{"formula": "cubic iron disilicide", "sg": "Fm-3m", "case": "biaxial ε∥ = -0.5%, (111) plane", "xc": "r2SCAN+rVV10", "theoretical band gap [eV]": 0.00, "expt.": "unstrained FeSi2 (beta (orthorhombic), Cmce): band gap = 0.81 eV (single crystal, 4 K, optical transmission)"}
{"formula": "orthorhombic ordered Cs₀.₂₅K₀.₂₅Li₀.₅Cl", "sg": "Cmmm", "xc": "HSE06", "theoretical band gap [eV]": 5.47}
{"formula": "tetragonal dimanganese boride", "sg": "I4/mcm", "case": "biaxial ε∥ = -1%, (100) plane", "xc": "r²SCAN", "theoretical band gap [eV]": 0.00, "expt.": "unstrained Mn2B (phase not stated): band gap = 0 eV (a metal, no gap)"}
{"formula": "monoclinic SiPtO₄", "sg": "P2/m", "xc": "AM05", "theoretical band gap [eV]": 0.62}